Calculated properties

HSE run on CuGaTe2 (space group P3m1), (11-20) surface, 8.5 Å film finished: calculated band gap = 1.24 eV [experiment: bulk CuGaTe2 (phase not stated): band gap 1.23 eV (298 K, direct)]
MS2 run on intermetallic NiAl₆ (space group P1̄, triclinic) finished: calculated band gap = 0.00 eV
r²SCAN run on intermetallic MoRuAl₄ (space group Cmmm, orthorhombic), (100) face, film thickness 6.8 Å finished: calculated band gap = 0.00 eV
HSE run on calcium lanthanum palladium germanide CaLaPd₄Ge₂ (space group P6̄m2, hexagonal), (112̄0) face, film thickness 4.3 Å finished: calculated band gap = 0.00 eV
HSE run on intermetallic Ta₂MoCo₉ (space group P3̄m1, trigonal), (0001) face, film thickness 12.4 Å finished: calculated band gap = 0.00 eV
HSE run on intermetallic LaPt₄CuGa₂ (space group R3̄m, rhombohedral), (112̄0) face, film thickness 10.6 Å finished: calculated band gap = 0.00 eV
HSE03 run on Pb2HgO2Cl2 (space group C2/m), sheet, 1 layer finished: calculated band gap = 3.85 eV
LDA run on Sc4Pt2AuAg (space group R-3m), (11-20) surface, 7.0 Å film finished: calculated band gap = 0.00 eV
GGA-PBEsol run on yttrium gold oxide YAuO (space group P4/nmm, tetragonal) finished: calculated band gap = 0.00 eV
optB86b-vdW run on AgBGeO₄ (space group I4̄, tetragonal), (100) face, film thickness 4.9 Å finished: calculated band gap = 1.94 eV
HSE12 run on CdHgZn2Te3Se (space group Pm) finished: calculated band gap = 1.58 eV
GGA-PBEsol run on strontium peroxide (space group Immm, orthorhombic), (110) face, film thickness 9.1 Å finished: calculated band gap = 2.31 eV
PBEsol+DMFT run on tetragonal dichromium boride, (101) face, film thickness 6.5 Å finished: calculated band gap = 0.00 eV [experiment: bulk Cr2B (tetragonal, I4/mcm): band gap 0 eV (metallic, no gap)]
HSE run on intermetallic Pt₂NiCu₃ (space group I4₁/amd, tetragonal) finished: calculated band gap = 0.00 eV
HSE run on hafnium zirconium niobium nitride Hf₂ZrNbN₃ (space group R3m, rhombohedral), (112̄0) face, film thickness 7.9 Å finished: calculated band gap = 0.00 eV
HSE run on TiTaCN (space group R3m, rhombohedral) finished: calculated band gap = 0.00 eV
HSE run on Pb₃CdSSe₃ (space group Imm2, orthorhombic), sheet, 1 ML finished: calculated band gap = 1.74 eV
r2SCAN+D3(BJ) run on W2ReS3Se3 (space group Cm), sheet, 1 layer finished: calculated band gap = 0.00 eV
B3LYP run on Li₂Sr₂AsP (space group Pmc2₁, orthorhombic) finished: calculated band gap = 2.30 eV
rev-vdW-DF2 run on LuAgTe2 (space group P-3m1) finished: calculated band gap = 0.66 eV
LDA run on beryllium zinc sulfide BeZn₃S₄ (space group I4̄2m, tetragonal), (100) face, film thickness 5.2 Å finished: calculated band gap = 0.86 eV
HISS run on intermetallic Y₃Pd₂Zn (space group P3̄m1, trigonal), (101̄0) face, film thickness 4.3 Å finished: calculated band gap = 0.00 eV
r²SCAN run on intermetallic TiAuAl (space group P6̄m2, hexagonal), (112̄0) face, film thickness 4.3 Å finished: calculated band gap = 0.00 eV
HSE run on Y2CoAl (space group P4/mmm), (110) surface, 4.8 Å film finished: calculated band gap = 0.00 eV
HSE run on intermetallic Au₄InGa₂, (10-11) film, approximately 11 Å thick, indexed in the ordered unit cell, with Si on the outermost Ga sites finished: calculated band gap = 0.00 eV
HSE run on Sr₃Co₂O₄Cl₂, (101) film, ~8 Å thick (remark: doubtful) finished: calculated band gap = 2.07 eV
HSEsol run on intermetallic NbSn₂ (space group I4/mmm, tetragonal), (001) face, film thickness 18.5 Å finished: calculated band gap = 0.00 eV [experiment: bulk NbSn2 (Fddd): band gap 0 eV (a metal, no gap)]
r²SCAN run on intermetallic VWPd₄ (space group P4/mmm, tetragonal), (101) face, film thickness 10.6 Å (remark: doubtful) finished: calculated band gap = 0.00 eV
HSE run on Sr2IrAuIn4 (space group Amm2), (010) surface, 9.0 Å film finished: calculated band gap = 0.00 eV
HSEsol run on intermetallic TiMoAl₂ (space group Imm2, orthorhombic), (100) face, film thickness 12.2 Å finished: calculated band gap = 0.00 eV
HSE run on Ti3FeIr2 (space group P4/mmm) finished: calculated band gap = 0.00 eV
GGA-PBEsol run on barium yttrium silver selenide BaYAgSe₃ (space group Cmcm, orthorhombic), (110) face, film thickness 12.1 Å finished: calculated band gap = 1.42 eV